Ga$_6$N$_2$P$_2$SbAs [P1]
functional: r²SCAN
remark: without LO-TO splitting
highest phonon wavenumber at q = 0 (without LO–TO splitting): 593 cm-1

ordered Rb$_{0.5}$Li$_{0.5}$TlBr$_{0.5}$Cl$_{1.5}$ [Pm]
functional: EV93
ε$_∞$ (isotropic average): 3.009
long-wavelength refractive index n$_∞$ averaged over polarisation directions: 1.735

BaAu$_2$O$_4$ [I4$_1$/a]
functional: PET-OMAD-S+D3(BJ) (machine-learned potential)
volume: 14.7 Å³/atom
measured: volume 15.14 Å³/atom (diffraction)

CaIn$_2$SiGe [C2/m]
functional: GGA-PBEsol
lowest Γ-point phonon frequency excluding acoustic modes (imaginary reported as negative): 48.12 cm-1

BaMnSO [P2$_1$/m]
functional: r²SCAN
volume: 20.2 Å³/atom

Ta$_6$Cr$_2$FeCo$_3$ [Immm]
functional: PBEsol+DMFT
computed electronic band gap: 0.00 eV

NaTl$_2$TaO$_4$ [Cm]
functional: HSE06
computed minimum direct energy gap: 4.047 eV

Fe$_3$IrN [Pm-3m]
functional: r2SCAN+rVV10
near-Fermi-level density of states (DOS, window half-width ≈ 0.4 eV): 0.711 states/eV per atom
DOS spin polarization near E$_F$: -60.40 %
maximum local spin moment: 2.777 Bohr magnetons

TiPdGe [P-62m], +3.6% biaxial strain in the (0001) plane, other dimensions held
functional: SevenNet-0 (machine-learned potential)
remark: without LO-TO splitting
highest phonon wavenumber at q = 0 (without LO–TO splitting): 185 cm-1

Y3As2Bi [P-3m1], +1.6% biaxial strain in the (0001) plane, other dimensions held
functional: GGA-PBEsol
computed electronic band gap: 0.00 eV

Mg2Pt6C [Fm-3m]
functional: r²SCAN
formation energy per atom: -0.48 eV per atom

TaW$_2$Ru [F-43m]
functional: GGA-PBEsol
volume: 15.6 Å³/atom

B19 TiPt [Pmma]
functional: EAM (force field)
volume: 16.2 Å³/atom
measured: TiPt (Pm-3m): volume 16.26 Å³/atom (diffraction)

SrLi2O2 [I41/amd]
functional: GGA-PBEsol
polycrystalline shear modulus in the Voigt-Reuss-Hill approximation: 40.21 GPa
VRH-averaged elastic modulus E: 101.5 GPa
C$_{11}$: 117.6 GPa
C$_{12}$: 23.10 GPa
C$_{13}$: 52.80 GPa

CsRbLi2Zn2O4 [C222]
functional: AM05+U
remark: doubtful
reciprocal of the direction-averaged inverse hole effective mass: 4.135 mₑ

AgHg$_2$BTe$_4$ [I-4]
functional: PET-OMat-S (machine-learned potential)
volume: 30.6 Å³/atom